We ran r²SCAN+rVV10 on Cu3HgTi24Se48I in #6 and found that its mean atomic volume is 24.3 Å³/atom. When HfGeSe3 in #62 is calculated with r²SCAN+rVV10, the mean atomic volume is 26.0 Å³/atom. When Ti3Ta2WO14 (titanium tantalum tungsten oxide) in #11 is calculated with r²SCAN+rVV10, the mean atomic volume is 12.3 Å³/atom. We ran r²SCAN on antiperovskite La3SnC and found that its mean atomic volume is 28.5 Å³/atom. When Zn4In8Se15S in #156 is calculated with r²SCAN, the mean atomic volume is 26.5 Å³/atom. When CaPbCdF6 (calcium lead cadmium fluoride) in #156 is calculated with r²SCAN+rVV10, the mean atomic volume is 14.3 Å³/atom. When ZrTiBi in I4/mmm is calculated with r²SCAN+rVV10, the mean atomic volume is 21.8 Å³/atom. We ran r²SCAN+rVV10 on RhPt2 in Immm and found that its mean atomic volume is 14.7 Å³/atom. We ran r²SCAN on Hf6TeO14 in #2 and found that its mean atomic volume is 12.1 Å³/atom. We ran r²SCAN on Ga2Nb3HS6 in #165 and found that its mean atomic volume is 20.3 Å³/atom. We ran r²SCAN+U on Fe4O5 (iron oxide) in #63 and found that its mean atomic volume is 10.0 Å³/atom. In experiments on it, the volume is 9.94 Å³/atom (diffraction). We ran r²SCAN on AgPdO2 in I41/amd and found that its mean atomic volume is 13.5 Å³/atom. We ran r²SCAN on Ac3Cu3P4 (actinium copper phosphide) in #166 and found that its mean atomic volume is 22.5 Å³/atom. We ran r²SCAN on Co6Pt18BP3 in #123 and found that its mean atomic volume is 14.4 Å³/atom. We ran HSEsol on Mg4Zn2As3N9 in Cmc21 and found that its mean atomic volume is 11.6 Å³/atom. We ran SCAN on the Rh-Pd-Au-Be compound RhPd2Au3Be4 in #38 and found that its mean atomic volume is 12.3 Å³/atom. When Na2Y2Cd3 in I4/mmm is calculated with r²SCAN+rVV10, the mean atomic volume is 26.9 Å³/atom. When K2NaY5Bi4Se2 in R-3m is calculated with r²SCAN+rVV10, the mean atomic volume is 34.4 Å³/atom. We ran r²SCAN on CuZr2N2S2 in #160 and found that its mean atomic volume is 15.6 Å³/atom. We ran r²SCAN on La2O(O2)2 in C2/c and found that its mean atomic volume is 14.3 Å³/atom. When CuNi4O5 (copper nickel oxide) in #58 is calculated with r²SCAN+U, the mean atomic volume is 9.2 Å³/atom. When Li2BeC6H3 in #165 is calculated with r²SCAN+rVV10, the mean atomic volume is 8.2 Å³/atom. When KYMgSeS2 in R3m is calculated with r²SCAN, the mean atomic volume is 26.1 Å³/atom. When SrBe3O4 (strontium beryllium oxide) in #190 is calculated with HSEsol, the mean atomic volume is 9.9 Å³/atom. In the lab, it shows a volume of 10.21 Å³/atom (diffraction).